DFT results

At the PBEsol+DMFT at 600 K with a fixed double counting, paramagnetic level, MnCoGe (space group Pnma) (double counting: fixed, kelvin: 600) shows a paramagnetic DMFT band gap of 0.0 eV, a largest dynamically screened local magnetic moment along a single axis in the paramagnetic phase (DMFT) of 3.3 μB and a largest DMFT instantaneous local moment m_inst along the spin quantisation axis of 3.47 μB.

According to PBEsol+DMFT at 600 K, paramagnetic, spinel Co2GeO4 (double counting: following, kelvin: 600) has a paramagnetic DMFT band gap of 2.8 eV, a largest dynamically screened local magnetic moment along a single axis in the paramagnetic phase (DMFT) of 2.9 μB and a largest DMFT instantaneous local moment m_inst along the spin quantisation axis of 2.89 μB. Experimentally, Co2GeO4 (Fd-3m) has a band gap of 3.16 eV (diffuse reflectance).